Simulation summary

GGA-PBEsol predicts that Cu2ZnSiS2Se2 (P1) (remark: doubtful: it relaxed to a cell whose proportions differ from the given one's by over 8%) has a calculated bandgap of 0.82 eV.
HSE predicts that the perovskite SrHfS<sub>3</sub> (100) surface (film thickness 10.6 Å) has a calculated bandgap of 2.53 eV.
HSE06+D3(BJ) gives a two-dimensional structure of InGeTe<sub>3</sub> (P-31m, No. 162) (4-layer-thick film) a calculated bandgap of 1.19 eV.
vdW-DF-cx predicts that a two-dimensional structure of ordered MoSe<sub>1.5</sub>Te<sub>0.5</sub> (C2/m, No. 12) (thickness 1 layer) has a calculated bandgap of 1.43 eV. Experimentally, MoSe1.5Te0.5 (alloy, P63/mmc) has an optical gap of 1.42 eV (1 layer, photoluminescence peak).
r²SCAN predicts that a (110) film of Cr4Al (about 9 Å thick ({310} on the underlying cubic axes), with Mo for the outermost Cr) has a calculated bandgap of 0.00 eV.
DFT-LDA predicts that ScPbIO<sub>6</sub> (P312, No. 149) has a calculated bandgap of 1.74 eV.
PBEsol+SOC gives WCo3Al2 (P4/mmm) a calculated bandgap of 0.00 eV.
HSE12s gives Y5Cu4Ga (P4/mmm) a calculated bandgap of 0.00 eV.
HSE predicts that the ScRhCuSi<sub>2</sub> (100) surface (I-4m2, No. 119) (film thickness 5.7 Å) has a calculated bandgap of 0.00 eV.
PBEsol+DMFT gives the LaRhNiSi<sub>2</sub> (100) surface (I-4m2, No. 119) (film thickness 6.1 Å) a calculated bandgap of 0.00 eV.
HSE predicts that IrCo<sub>2</sub>Pt (P4/nmm, No. 129) has a calculated bandgap of 0.00 eV.
mBEEF gives a two-dimensional structure of WMo<sub>2</sub>S<sub>6</sub> (Cm, No. 8) (2-layer-thick film) a calculated bandgap of 1.24 eV.
DFT-LDA gives the NiCu<sub>5</sub> (100) surface (C2/m, No. 12) (film thickness 3.8 Å) a calculated bandgap of 0.00 eV.
HSE predicts that EuNiGe<sub>3</sub> (I4mm, No. 107) has a calculated bandgap of 0.00 eV. Measurements on EuNiGe3 (I4mm) find a band gap of 0 eV (metallic, no gap).
HISS predicts that the PdPb<sub>2</sub> (100) surface (I4/mcm, No. 140) (film thickness 17.2 Å) has a calculated bandgap of 0.00 eV. In the lab, bulk PdPb2 (C16, I4/mcm) shows a band gap of 0 eV (a metal, no gap).
HISS+SOC gives the LaYCu<sub>2</sub>O<sub>4</sub> (11-20) surface (P-3m1, No. 164) (film thickness 9.2 Å) a calculated bandgap of 3.82 eV.
HSE predicts that the ScHfNi (001) surface (Pnma, No. 62) (film thickness 7.6 Å) has a calculated bandgap of 0.00 eV.
HISS+SOC predicts that CdI<sub>2</sub> (P-3m1, No. 164) has a calculated bandgap of 3.26 eV. Experiment gives CdI2 (phase not stated) a band gap of 3.5 eV.
HSE predicts that the ZrMoO<sub>4</sub> (110) surface (I4<sub>1</sub>/amd, No. 141) (film thickness 5.3 Å) has a calculated bandgap of 2.39 eV.
r²SCAN gives W<sub>5</sub>TaMo<sub>3</sub> (Imm2, No. 44) a calculated bandgap of 0.00 eV.
HSEsol gives PbClBr (Pnma, No. 62) a calculated bandgap of 4.25 eV.
HSE predicts that the (010) surface of YNbN2 (Pnma) (4.9 Å film) has a calculated bandgap of 0.00 eV.
HSE predicts that Ta6FeRu (C2/m) has a calculated bandgap of 0.00 eV.
HSE gives NbCr<sub>2</sub>S<sub>6</sub> (C2/m, No. 12) a calculated bandgap of 0.00 eV.